Calculated properties

## Co4Fe5 (I4/mmm), compare: elements
DFT-PBEsol results
volume V from the PBE functional revised for solids (PBEsol): 10.96 A^3/atom
PBEsol formation energy: 0.015 eV/atom
largest magnetic moment on any atom in GGA-PBEsol: 2.67 μ_B

## LaCoSb2 (P4/nmm), compare: mixture
DFT-PBEsol results
volume V from the PBE functional revised for solids (PBEsol): 23.46 A^3/atom
PBEsol formation energy: -0.690 eV/atom
largest magnetic moment on any atom in GGA-PBEsol: 0.86 μ_B

## MgPt5 (Cmmm), compare: elements
DFT-PBEsol results
volume V from the PBE functional revised for solids (PBEsol): 14.97 A^3/atom
PBEsol formation energy: -0.396 eV/atom

## MnP-type PdGe (Pnma), compare: elements
DFT-PBEsol results
volume V from the PBE functional revised for solids (PBEsol): 15.82 A^3/atom
PBEsol formation energy: -0.514 eV/atom
measured: volume 15.75 Å³/atom (diffraction)

## Ta (Im-3m), compare: structure
DFT-PBEsol results
volume V from the PBE functional revised for solids (PBEsol): 17.68 A^3/atom
PBEsol formation energy: 0.000 eV/atom
measured: volume 18.01 Å³/atom (diffraction)

## ε-Hf3N2, compare: mixture
DFT-PBEsol results
volume V from the PBE functional revised for solids (PBEsol): 13.61 A^3/atom
PBEsol formation energy: -1.572 eV/atom

## Al3Pa4 (P6/mmm), compare: mixture
DFT-PBEsol results
volume V from the PBE functional revised for solids (PBEsol): 21.24 A^3/atom
PBEsol formation energy: -0.154 eV/atom

## AlZn2Sr2 (Immm), compare: elements
DFT-PBEsol results
volume V from the PBE functional revised for solids (PBEsol): 25.45 A^3/atom
PBEsol formation energy: -0.220 eV/atom

## Sn3Nb12Ti (Pmmm), compare: mixture
DFT-PBEsol results
volume V from the PBE functional revised for solids (PBEsol): 17.99 A^3/atom
PBEsol formation energy: -0.176 eV/atom

## ordered TiGe1.5Si0.5 (C222_1), compare: mixture
DFT-PBEsol results
volume V from the PBE functional revised for solids (PBEsol): 15.06 A^3/atom
PBEsol formation energy: -0.542 eV/atom

## VSe5 (Cmcm), compare: elements
DFT-PBEsol results
volume V from the PBE functional revised for solids (PBEsol): 23.63 A^3/atom
PBEsol formation energy: -0.362 eV/atom
largest magnetic moment on any atom in GGA-PBEsol: 0.89 μ_B

## CsCl-type RhMn, compare: elements
DFT-PBEsol results
volume V from the PBE functional revised for solids (PBEsol): 13.30 A^3/atom
PBEsol formation energy: -0.049 eV/atom
largest magnetic moment on any atom in GGA-PBEsol: 3.39 μ_B
measured: volume 14.20 Å³/atom (diffraction)